DFT results

Calculations on CeCr2Si2C (P4/mmm) with DFT-r2SCAN yield an E_form of -0.44 eV/atom.

With DFT-HSE06, we obtain for rhombohedral FeC₄O₄·2H₂O (#148) a theoretical minimum direct band gap of 2.97 eV.

With DFT-r2SCAN, we obtain for tetragonal Sc₄PS₄ (#87) an EFG Vzz (Sc) of 1.48 ×10²¹ V/m², a quadrupole asymmetry parameter for scandium of 0.47, a modulus of the scandium nuclear quadrupole coupling e²Qq/h of 7.88 MHz, a highest ν_NQR(Sc) of 1.65 MHz, an EFG Vzz (P) of 3.31 ×10²¹ V/m² and a quadrupole asymmetry parameter for phosphorus of 0.00.

Calculations on tetragonal BaPd₄Sn₂ (#140) with DFT-r2SCAN yield a spectral extent of optical hyperbolicity of 0.00 eV and an absorptive part ε2 of the interband dielectric function averaged from 800 to 2500 nm of 30.

With r²SCAN+rVV10 shifted to the HSE06 gap, we obtain for monoclinic SrBr₂·2H₂O (#12) a n∞ of 1.61, a high-frequency dielectric constant of 2.59, a n(589 nm) of 1.63, an optical birefringence (λ → ∞) of 0.082, a Δn at 589 nm of 0.088 and an Abbe's number of 41.

With DFT-HSE06, we obtain for hexagonal Ga₂Se₃ (digallium triselenide) (#178) a theoretical band gap Eg of 2.13 eV. In the lab, Ga2Se3 (Cc) shows a band gap of 2.28 eV (optical absorption edge).

Calculations on orthorhombic Y₂MnN₃ (#71) with DFT-r2SCAN yield a Pugh's ductility index (B/G) of 1.49, a longitudinal elastic wave velocity (vl) of 7.47 km/s, a transverse wave speed cT of 4.44 km/s, a Debye velocity of 4.92 km/s, a Debye temperature θD of 625 K and a minimum lattice thermal conductivity of 1.7 W/(m·K).

With DFT-r2SCAN, we obtain for hexagonal HfNi₂Zn₃ (#191) a free-carrier plasma energy without interband screening of 4.77 eV, a lowest bare plasma energy over all polarisations of 4.05 eV, a lowest bulk plasmon energy of 13.34 eV, a −Re(ε)/Im(ε) at a wavelength of 633 nm of 0.17, a fraction of incident sunlight absorbed by an opaque specimen of 39 % and a luminous transmittance of a 10 nm thick film of 29 %.

With r²SCAN shifted to the HSE06 gap, we obtain for CsF5 (P63/mmc) an ordinary-ray index of refraction at a wavelength of 589 nm of 1.33 and a n (E ∥ c, λ = 589 nm) of 2.15.

Calculations on Ca4CuGa (I422) with DFT-r2SCAN yield a CIE L* of 89, an a* value of -4, a b* of 12 and a C*ab of 13.

With DFT-r2SCAN, we obtain for tetragonal V₅WRu₄ (#123) a wavelength of the dip in reflectivity of 520 nm and a minimum reflectance of the dip of 59 %.

With DFT-r2SCAN, we obtain for trigonal ZnSnWO₆ (#163) a C11 of 325 GPa, a C12 of 162 GPa, a C13 of 144 GPa, a C33 of 275 GPa, a C44 of 106 GPa and a C15 of 5.8 GPa.

Calculations on monoclinic Ba₁₂Pd₅Pt (#12) with r²SCAN+rVV10 yield a C11 of 31.5 GPa, a C12 of 11.2 GPa, a C13 of 8.1 GPa, a C22 of 31.5 GPa, a C23 of 8.0 GPa and a C33 of 17.8 GPa.

With r²SCAN+rVV10, we obtain for cubic ordered Mg₀.₂₅Cd₀.₇₅S (#215) a highest ν_NQR(S) of 2.33 MHz.

Calculations on trigonal YMgCu₂Ge₂ (#164) with DFT-r2SCAN yield a number of electrons in occupied 4p states per Ge atom of 3.6 and a barycentre of the filled part of the Ge 4p band referenced to the Fermi energy of -2.93 eV.

Calculations on Ca2Pt3AuGe4 (P-4m2) with DFT-r2SCAN yield an average volume per atom of 19.2 A^3/atom.

With DFT-r2SCAN, we obtain for orthorhombic ErCo₅P₃ (#62) a nearest-neighbour Co–P distance of 2.14 Å and a nearest-neighbour Er–P distance of 2.76 Å.

With DFT-r2SCAN, we obtain for Sm3IrO7 (Pm) a site-averaged Ir spin moment (incl. induced contributions) of 2 Bohr magnetons.

With DFT-HSE06, we obtain for monoclinic KSbF₅ (#8) a theoretical minimum direct band gap of 5.05 eV, a theoretical band-gap energy (incl. SOC) of 4.71 eV and a theoretical min. direct gap (incl. SOC) of 5.05 eV.

With r²SCAN shifted to the HSE06 gap, we obtain for RbBaBiO4 (I4mm) an ordinary-ray index of refraction at a wavelength of 589 nm of 2.12 and a n (E ∥ c, λ = 589 nm) of 2.22.

With r²SCAN+U, we obtain for orthorhombic BaLaCrTiO₆ (#51) a number of electrons in occupied 3d states per Cr atom of 4.1, a DOS-weighted average of E − E_VBM over occupied Cr 3d states of -2.46 eV, a number of electrons in occupied 3d states per Ti atom of 1.9, a DOS-weighted average of E − E_VBM over occupied Ti 3d states of -4.22 eV, a number of electrons in occupied 2p states per O atom of 5.0 and a DOS-weighted average of E − E_VBM over occupied O 2p states of -3.27 eV.

Calculations on Na2PH (Cmcm) with DFT-r2SCAN yield an average Bader charge of Na of 0.82 e, an average Bader charge of P of -1.01 e and an average Bader charge of H of -0.63 e.

With DFT-r2SCAN, we obtain for tetragonal Sr₂LaAl₂O₇ (#139) a compression modulus of 155 GPa.

Calculations on orthorhombic La₂Se₅ (#63) with r²SCAN+rVV10 yield an electronic density of states at the Fermi level N(EF) of 0.16 per eV per atom.

Calculations on monoclinic C₁₅H₉ClO (#4) with r²SCAN+rVV10 yield an EFG Vzz (O) of -17.7 ×10²¹ V/m², a quadrupole asymmetry parameter for oxygen of 0.28, a modulus of the oxygen nuclear quadrupole coupling e²Qq/h of 11.0 MHz, a highest ν_NQR(O) of 3.24 MHz, an EFG Vzz (Cl) of 34.0 ×10²¹ V/m² and a quadrupole asymmetry parameter for chlorine of 0.11.

Calculations on trigonal MgCr₂S₄ (magnesium thiochromite) (#164) with r²SCAN+rVV10 yield an average volume per atom of 17.4 A^3/atom.

Calculations on trigonal Cs₃HoNb₂O₈ (#164) with DFT-r2SCAN yield an in-plane electron effective mass m*ab of 0.82 m0 and a conduction-band effective mass along c of 2.5 m0.

Calculations on monoclinic TlBaCu₂Cl₆ (#15) with r²SCAN+U+rVV10 yield a total DOS at the Fermi energy calculated with SOC of 0.11 per eV per atom.

With DFT-r2SCAN, we obtain for orthorhombic Pd₃P (#62) an ε1 at 633 nm of -3.8 and an imaginary dielectric function ε2(633 nm) of 17.

Calculations on tetragonal ZnAs₂ (zinc diarsenide) (#98) with DFT-r2SCAN yield a basal-plane hole effective mass of 0.41 m0 and a c-axis hole effective mass of 0.18 m0. Measurements on ZnAs2 (monoclinic, P21/c) find a hole mass of 2.45 m_e.

With DFT-r2SCAN, we obtain for tetragonal ScAl₂Ge (#123) an interband contribution to ε2 at 0.5 eV of 81, an interband contribution to ε2 at 0.75 eV of 88, an interband contribution to ε2 at 1 eV of 52, an interband contribution to ε2 at 1.25 eV of 31, an interband contribution to ε2 at 1.5 eV of 29 and an interband contribution to ε2 at 2 eV of 24.

Calculations on rhombohedral CsMn₂SbCl₈ (#155) with r²SCAN+U+rVV10 yield an energy above the hull (EAH) of 134 meV per atom, a density of 3.16 g/cc and a formation energy with SOC of -1.435 eV/atom.